Computed values

| Crystal | Space group | Case | measured | Method | Remark | Result |
|---|---|---|---|---|---|---|
| cobalt titanium silicide (Co6TiSi4) | P-6m2 | pressurized to 8 GPa | - | HSE06 | - | density of states within about 0.4 eV of the Fermi level 0.322 states/eV per atom |
| C4H4O2 | P21 | pressurized to 2 GPa | C4H4O2 (P21) at ambient pressure: volume 10.77 Å³/atom (262 K, diffraction) | HSE06+D3 | - | volume 9.0 Å³ per atom |
| In2GaBAs4 | I-42m | - | - | HSE06 | - | formation energy -0.18 eV per atom |
| lead mercury telluride (Pb2Hg3Te5) | I-4m2 | - | - | LDA | - | formation energy -0.06 eV per atom |
| BeMg4S5 | R3m | - | - | PET-OMat-S (machine-learned potential) | - | bulk modulus 59 GPa |
| Sc2Se2Te | Immm | under biaxial strain of +0.5% in the (001) plane | - | r²SCAN | - | hole mass (harmonic mean over directions) 0.260 m_e; energy relative to the unstrained cell 0.509 meV/atom; mean in-plane stress, positive in tension 0.604 GPa |
| AsGdO4 | I41/a | - | - | HSE06 | - | volume 12.1 Å³ per atom |
| hafnium vanadium oxide (Hf3VO8) | P-4m2 | - | - | r²SCAN | - | volume 10.5 Å³ per atom |
| molybdenum ruthenium iridium oxide (MoRuIrO6) | P-3m1 | - | - | HSE06 | - | calculated band gap 0.00 eV |
| beta-Cl3NY2 | - | uniaxially strained by +1.2% along [010] | - | r²SCAN | - | longest distance from N to its first shell of neighbours 2.303 Å; mean transverse strain -0.393 % |
| GeO5Sr3 | P-43m | - | - | HSE06 | - | formation energy -2.60 eV per atom |
| lanthanum nickel gallium silicide (LaNiGaSi) | Cmcm | - | - | PBEsol | - | volume 18.4 Å³ per atom |
| C6H11AuCl2S3 | P212121 | uniaxially strained by -1% along [001] | - | BEEF-vdW | - | calculated smallest direct gap 3.465 eV |
| scandium platinum antimonide (ScPt5Sb) | P4/mmm | pressurized to 1.5 GPa | - | r²SCAN | - | change in volume -0.764 % |
| YCoGa5 | P4/mmm | - | - | PET-OMat-S (machine-learned potential) | - | volume 17.5 Å³ per atom |
| rubidium cobalt hydride (Rb3CoH6) | Fm-3m | pressurized to 3 GPa | - | r²SCAN | - | lattice constant a 8.239 Å; density 3.818 g/cm³; mean distance to the nearest neighbour 1.928 Å; mean distance from the Co site to its 6 nearest neighbours 1.540 Å |
| BCu2InO4 | I-4 | - | - | PBEsol | - | volume 10.6 Å³ per atom |
| InMnGe | P4/nmm | - | - | r²SCAN | - | magnetic moment 1.22 μB per atom |
| LiNbIrAl intermetallic | P4/nmm | - | - | LDA | doubtful: it includes the strain energy of another functional's geometry | energy relative to the F-43m order 416.9 meV/atom |
| nickel molybdenum chloride (NiMoCl6) | R-3 | - | - | HSE06 | without LO-TO splitting | highest zone-center phonon 354 cm⁻¹ |
| Ni2AgIn4 intermetallic | R-3m | - | - | BEEF-vdW | - | formation energy -0.03 eV per atom |
| barium ruthenium oxide (BaRuO3) | P63mc | under biaxial strain of +1.5% in the (10-10) plane | - | SOGGA | - | density of states within about 0.2 eV of the Fermi level 0.674 states/eV per atom |
| Cd5Cu intermetallic | P4/mmm | - | - | SCAN+rVV10 | - | calculated band gap 0.00 eV |
| Ca2LuO6Sb | C2/m | - | - | MACE-MPA-0 (machine-learned potential) | - | bulk modulus 136 GPa |